First-principles data

ordered MgS0.5Se0.5 (space group P3m1)
functional: DFT (PBE)
cell volume per atom: 24.9 Å3/atom

CdI2-type zirconium ditelluride
functional: r2SCAN meta-GGA
Fermi-level density of states: 0.206 states/eV per atom
⟨v_F⟩: 3.476 10⁵ m/s

AlNi2Cu2 (space group R-3m)
functional: r2SCAN meta-GGA
remark: doubtful: it includes the strain energy of another functional's geometry
formation energy per atom: -0.12 eV per atom

tin dioxide (SnO2) (space group P3_221)
functional: HSE06@PBE
theoretical band gap: 3.43 eV
experimental value: SnO2 (P42/mnm): band gap = 3.5 eV (approximate)

cubic perovskite SRO
functional: r2SCAN meta-GGA
magnetic moment per atom: 0.43 Bohr magnetons per atom
experimental value: SrRuO3 (orthorhombic perovskite, Pnma): saturation moment per atom = 0.32 μB (single crystal, magnetization)

CuAu-I ordered In0.5Ga0.5As (space group P-4m2), +1.5% biaxial strain parallel to (001)
functional: SCAN
remark: doubtful: the result may have an error that comes from the set-up or the analysis; without LO-TO splitting
highest-frequency Γ mode without LO–TO splitting: 251 1/cm

yttrium scandium indium nitride YSc2InN4 (space group R-3m)
functional: PET-MAD-S 1.6+D3(BJ) (machine-learned potential)
remark: without LO-TO splitting
highest-frequency Γ mode without LO–TO splitting: 661 1/cm

In3PAs2 (space group Cmc2_1)
functional: GFN1-xTB (tight binding)
remark: without LO-TO splitting
highest-frequency Γ mode without LO–TO splitting: 335 1/cm

GeSi7 (space group I-42m), -0.5% biaxial strain in the (001) plane
functional: GFN1-xTB (tight binding)
strain energy: 0.452 meV atom⁻¹
mean in-plane stress σ_∥ (positive = tensile): -0.656 GPa

SiS2-type beryllium chloride
functional: rev-vdW-DF2
formation energy per atom: -1.60 eV per atom
experimental value: formation enthalpy = -494 kJ/mol (SiS2 type)

zirconium niobium oxide ZrNbO4 (space group P-4m2)
functional: DFT (PBE)
formation energy per atom: -2.87 eV per atom

sodium vanadium chromium oxide Na2V2CrO7 (space group P-42_1m)
functional: PBE+U
cell volume per atom: 16.4 Å3/atom

molybdenum rhenium sulfide Mo3ReS8 (space group P-6m2), +3% biaxial strain parallel to (0001)
functional: r2SCAN meta-GGA
magnetic moment per atom: 0.05 Bohr magnetons per atom

Ruddlesden-Popper Ba2SnO4 (space group I4/mmm), -3% biaxial strain in the (110) plane
functional: BLYP
theoretical band gap: 2.14 eV

copper cadmium arsenide CuCd4As3 (space group P-6m2), under 1.5 GPa
functional: DFT (PBEsol)
volumetric change: -2.790 %

FePtPdNi intermetallic (space group Cmmm)
functional: EAM (force field)
K_0: 197 GPa